Computed values

wurtzite AlSb / PBE0@PBE / calculated band gap: 2.25 eV; vs observed: AlSb (sphalerite, F-43m): band gap 1.6 eV (298 K)
ordered GaTe0.5Se0.5 (R3m), freestanding sheet, 3L / PBE+D3(BJ) / calculated band gap: 0.63 eV; vs observed: GaTe0.5Se0.5 (alloy, monoclinic, C2/m): band gap 1.8 eV (nanostructure, photoluminescence)
zinc blende BeSe / GW (G₀W₀@PBE) / calculated band gap: 3.70 eV; vs observed: band gap 4.2 eV
SiC (100) (C2/m), 19.9-Å-thick slab / r2SCAN+D3(BJ) / calculated band gap: 0.69 eV; vs observed: bulk SiC (2H, P63mc): band gap 3.2 eV